First-principles data

At the r2SCAN level, MnAlGe [I4mm] shows a K_0 of 169 GPa.
According to PBEsol, Y2IrNiAl [Imm2] has a K_0 of 116 GPa.
At the PBEsol level, NaCrF6 [Fm-3m] shows a K_0 of 21 GPa.
At the PBEsol level, La4AlGa3O12 [P-1] shows a K_0 of 175 GPa.
At the PET-MAD-S 1.6 (machine-learned potential) level, W2Rh3Zn [P4/mmm] shows a K_0 of 229 GPa.
At the r2SCAN level, rutile (TiO2) shows a K_0 of 235 GPa. Experiment gives it a bulk modulus of 213 GPa (Hill average of measured elastic constants).
At the MACE-MPA-0 (machine-learned potential) level, FePt2Ga [I4/mmm] shows a K_0 of 181 GPa.
According to PBEsol, KScSeS [C2/m] has a K_0 of 48 GPa.
At the SevenNet-0 (machine-learned potential) level, Pd4Pt4In [I4/mmm] shows a K_0 of 187 GPa.
At the PET-OMat-S (machine-learned potential) level, Al2Mo4W [R3m] shows a K_0 of 193 GPa.
At the SevenNet-l3i5 (machine-learned potential) level, Hf7ZrC4S2O2 [Pm] shows a K_0 of 187 GPa.
At the PET-MAD-S 1.6 (machine-learned potential) level, In2Ga3AsSb4 [R3m] shows a K_0 of 48 GPa.
According to HSE06, Mg2ZnV2O8 [C2/m] has a K_0 of 124 GPa.
At the PET-OMat-S (machine-learned potential) level, TiBi4 [P4/mcc] (remark: doubtful: it relaxed to a cell whose proportions differ from the given one's by over 8%) shows a K_0 of 31 GPa.
According to PET-OMat-S (machine-learned potential), CoAu2Zn5 [I4/mmm] has a K_0 of 111 GPa.
At the PBEsol level, Mg2Zn3SSe4 [Imm2] shows a K_0 of 59 GPa.
According to PET-OMAD-S (machine-learned potential), MgAg5Ga6 [C2/m] has a K_0 of 77 GPa.
At the r2SCAN level, NiPt3Si8 [Pm-3m] shows a K_0 of 160 GPa.
According to HSE06, Zr8C5N3 [R-3m] has a K_0 of 252 GPa.
According to MACE-MPA-0 (machine-learned potential), TaMoRuRh5 [Amm2] has a K_0 of 301 GPa.
According to HSE06, PoSe [P4/mmm] has a K_0 of 54 GPa.
According to EAM (force field), Mg2PdAu6 [C2/m] has a K_0 of 115 GPa.
According to r2SCAN, Nb2SnPb3 [Fdd2] has a K_0 of 93 GPa.
According to r2SCAN, Hf3Ru2Ni [P4/mmm] has a K_0 of 189 GPa.
According to PET-MAD-S 1.6+D3(BJ) (machine-learned potential), RbAuSeS2 [C2/c] has a K_0 of 18 GPa.
According to r2SCAN, Hf3TiAs4 [P3m1] has a K_0 of 131 GPa.
According to PET-OMAD-S (machine-learned potential), CaPtCuGa2 [I-4m2] has a K_0 of 82 GPa.
At the SevenNet-0 (machine-learned potential) level, Cd2Pb2PAs3 [C2] shows a K_0 of 44 GPa.
At the PBEsol level, SrMgAgSn2 [I-4m2] shows a K_0 of 50 GPa.
According to PET-OMat-S (machine-learned potential), Y3Fe2B2N3 [I4/mmm] has a K_0 of 170 GPa.
According to PET-OMat-S (machine-learned potential), La7YGe3Se5 [R3m] has a K_0 of 61 GPa.
According to PET-OMat-S (machine-learned potential), Hf5NbFe4 [P4/mmm] has a K_0 of 157 GPa.